Crystal  Space group  Case  Functional  Remark  Result  measured
Rh3Ag3Sb2  P4mm  -  GGA-PBEsol  -  ΔEf -0.06 eV per atom  -
MnPd  P63/mmc  -  GGA-PBE  not the ground state  c-axis Drude plasma frequency 6.037 eV; ⟨ρλ⟩ (orientational average) 8.911 10⁻¹⁶ Ω m²; basal-plane ρλ 9.959 10⁻¹⁶ Ω m²; (ρλ)_c 7.362 10⁻¹⁶ Ω m²  -
ordered In0.5Ga0.5S0.5Se0.5  -  nanosheet, uniaxial ε = -1% along the shortest lattice translation  PBEsol+D3(BJ)  doubtful  ionization potential (IP) 5.61 eV  -
monoclinic yttrium gallium aluminum nitride YGaAlN3  P2_1, no. 4  +0.8% uniaxial deformation along [010]  PET-OMAD-S (machine-learned potential)  -  atomic volume 12.8 Å³/atom  -
orthorhombic ordered Zr0.5Ti0.5O2  Pmn2_1, no. 31  -  rigid-ion Morse (force field)  -  atomic volume 19.3 Å³/atom  -
gallium telluride GaTe  -  nanosheet  LDA  -  conduction band minimum below the vacuum level 3.58 eV  -
chromium chloride CrCl3  -  nanosheet  GGA-PBE  without LO-TO splitting  top zone-centre optical mode 366 cm^-1  -
monoclinic Ti4GeCSn2  Pm, no. 6  -  GGA-PBE  -  atomic volume 19.3 Å³/atom  -
LaOBiS2  -  nanosheet, isotropic in-plane strain of +3%  r²SCAN+rVV10  -  ionization potential (IP) 5.64 eV  -
L21 NbRu2Al  -  at a pressure of 3 GPa  GGA-PBEsol  -  length of lattice vector a 6.099 Å; volumetric mass density 9.429 g/cm^3; mean nearest-neighbour (NN) spacing 2.641 Å; minimum first-shell distance around Ru 2.641 Å; longest Ru–X distance (X = first-shell neighbor) 2.641 Å; relative volume change -1.157 %  NbRu2Al (Fm-3m) at ambient pressure: a = 6.135 Å (diffraction)
monoclinic ordered Hg0.125Zn0.875Se0.5S0.5  Pm, no. 6  +2% (001) biaxial strain, out-of-plane dimension fixed  GGA-PBEsol  -  electron effective mass 0.10 m0  -
Co6PtPd  P4/mmm  -  GGA-PBEsol  -  electronic density of states near the Fermi level (within about 0.2 eV) 1.159 states/eV per atom; degree of spin polarisation around EF -72.19 %; maximum spin magnetic moment on a single atom 1.764 μ_B  -
trigonal ordered Cd0.5Zn0.5O  P3m1, no. 156  -1% uniaxial deformation along [0001]  SevenNet-l3i5 (machine-learned potential)  -  atomic volume 14.6 Å³/atom  -
rhombohedral magnesium zirconium oxide MgZrO3  R3c, no. 161  -  GGA-PBE  doubtful  atomic volume 11.8 Å³/atom  -
rhombohedral iron titanium oxide Fe5TiO8  R-3m, no. 166  -  GGA-PBE  not the ground state  volumetric mass density 4.876 g/cm^3; mean nearest-neighbour (NN) spacing 1.975 Å; length of lattice vector a 6.006 Å; cell length c 14.88 Å; mean distance between the titanium site and the 6 closest atoms 2.002 Å  -
cubic Mo  Im-3m, no. 229  -  GGA-PBEsol  -  atomic volume 15.3 Å³/atom  volume 15.58 Å³/atom (diffraction)